DFT results

At the DFT (PBEsol) level, Zr substituting for Nb in NbVN2 (P-6m2) (11.1% Zr) (remark: doubtful) shows a density of states within about 0.4 eV of the Fermi energy of 0.239 states/eV per atom.
At the DFT (PBEsol) level, a neutral N-on-P antisite in B₂NP (#156) (36 atoms/cell) shows a mean outward displacement of first-shell atoms from the defect site of -0.215 Å and a maximum host-atom displacement Δr_max of 0.229 Å.
At the DFT (PBE) level, the (001) surface of SrCuO2 (Cmcm) (6.0 Å film) shows a mean NN distance of 2.039 Å, a slab thickness between the outermost nuclei of 4.011 Å and a smallest interatomic separation of 1.851 Å.
At the rev-vdW-DF2 level, a 2D form of SnMoO₅ (#11) (1 monolayer) shows an E_vac − E_VBM of 8.46 eV.
At the r²SCAN+D3(BJ) level, ZrTaS₂Se₂ (#6) shows a V/N of 22.2 A^3/atom.
At the DFT (r2SCAN) level, As replacing Ge (next to 2 Si and 2 Sn) in SnSi₃CGe₃ (#6) (16.7% As substitution) shows a density of states within about 0.4 eV of the Fermi energy of 0.133 states/eV per atom.
At the DFT (r2SCAN) level, a 2D form of As₂SeS₂ shows an E_vac − E_VBM of 5.96 eV.
At the PET-OMat-S (machine-learned potential) level, the (11-20) surface of AgAl (R-3m) (4.4 Å film) shows a surface formation energy of 0.92 J m⁻².
At the DFT (PBEsol) level, a neutral P-on-Cd antisite (3-fold site) in KCd₄P₃ (#166) (biaxially strained by -3% in the (0001) plane, cell of 32 atoms) (remark: doubtful: the moment doesn't fit the electron count, so bands are partly filled on this k-mesh) shows a total spin magnetic moment of the cell of 0.633 Bohr magnetons and a largest single-site spin moment (m_max) of 0.098 Bohr magnetons.
At the DFT (r2SCAN) level, a (110) slab of InSb (t ≈ 9 Å, outermost Sb atoms replaced with P) shows an EA of 4.41 eV.
According to PBE+D4, the LiAlS₂ (112̄0) surface (#160) (5.7 Å slab) (remark: doubtful: it includes the strain energy of another functional's geometry) has a surface formation energy of 0.54 J m⁻².
At the HSE06@PBE level, ordered In₀.₅Al₀.₅N (#33) shows a calculated lowest direct band-gap energy E_dir of 2.729 eV. Measurements on In0.5Al0.5N (alloy, wurtzite, P63mc) find an optical gap of 2.56 eV (film, sputtered on sapphire, degenerate n-type 10^20-10^21 cm-3, Burstein-Moss shifted).
According to PBE0, hieratite (K₂SiF₆) has a calculated largest Eg near the Fermi energy of 10.71 eV and a calculated E_gap (HOMO-LUMO) of 10.71 eV. When K2SiF6 (Fm-3m) is measured, the optical gap is 9.6 eV (powder, 7.3 K, exciton peak in synchrotron VUV luminescence excitation spectrum).
According to DFT (PBE), the (100) surface of CuBiSCl2 (Cmcm) (8.0 Å film) has an E_vac − E_VBM of 5.32 eV.
According to DFT (PBE), the neutral vacancy in hexagonal close-packed Ru (supercell size: 36 atoms, reference: pure elements) has a defect formation energy of 2.77 eV.
According to DFT (PBEsol), the (010) surface of B4N3P (Cm) (3.9 Å film) has a surface formation energy of 1.95 J m⁻².
According to DFT (PBEsol), the Sr₂Ca₂SiGe (100) surface (#31) (7.4 Å slab) has an E_vac − E_VBM of 3.04 eV.
According to DFT-LDA, the (110) surface of Cs2Au2Br3Cl3 (Fmm2) (16.1 Å film) (remark: doubtful: the k-mesh, or the interpolation on it, may be too coarse) has an EA of 5.64 eV.
At the PBE+D3(BJ) level, ScGaS3 (P3m1) shows a heat of formation of -1.41 eV/atom.
At the MACE-MPA-0 (machine-learned potential) level, ordered PtGe₀.₅Si₀.₅ (#31) shows a bulk elastic modulus of 171 GPa.
According to DFT (PBE), a 2D form of NbSSe (#160) (3 layers thick) (remark: doubtful) has a work function φ of 5.87 eV.
According to WC, the NaSbO₂ (110) surface (#15) (9.2 Å slab) has a calculated VBM–CBM gap of 1.85 eV.
At the DFT (r2SCAN) level, zinc blende HgSe (remark: doubtful) shows a heat of formation of -0.24 eV/atom. In the lab, it shows a formation enthalpy of -10.35 kcal/mol, or -0.2244 eV/atom (298 K).
At the DFT (PBE) level, CdSnO3 (R32) shows a V/N of 13.5 A^3/atom.
At the DFT-LDA level, a 2D form of ordered W₀.₅Mo₀.₅O₃ (#6) (2 layers thick) shows a calculated lowest direct band-gap energy E_dir of 1.586 eV.
According to DFT (PBE), a neutral vacant W site in NbW₂Mo (#12) (supercell size: 32 atoms, reference: pure elements) (remark: doubtful) has a defect formation energy of 3.93 eV.
At the MS2 level, the Cd₂HgS₂Se (112̄0) surface (#156) (8.6 Å slab) (remark: doubtful: it includes the strain energy of another functional's geometry) shows a surface formation energy of 0.30 J m⁻².
According to rev-vdW-DF2, the YRu₂Si₂ (100) surface (#139) (8.3 Å slab) has a work function φ of 4.64 eV.
According to DFT (PBEsol), neutral C in an interstitial position in CoAgCu₂ (#25) (supercell size: 32 atoms, reference: pure elements) has a defect formation energy of 0.89 eV.
According to DFT (PBEsol), SnSiGe₂O₈ (#47) has an average bond length from Ge to its 6 closest atoms of 1.910 Å.
At the DFT (PBEsol) level, the PbCdTe₂ (101̄0) surface (#166) (3.9 Å slab) (remark: doubtful: it includes the strain energy of another functional's geometry) shows a surface formation energy of 0.40 J m⁻².
At the DFT (PBE) level, HfRu (#166) shows a density of states within about 0.4 eV of the Fermi energy of 0.259 states/eV per atom.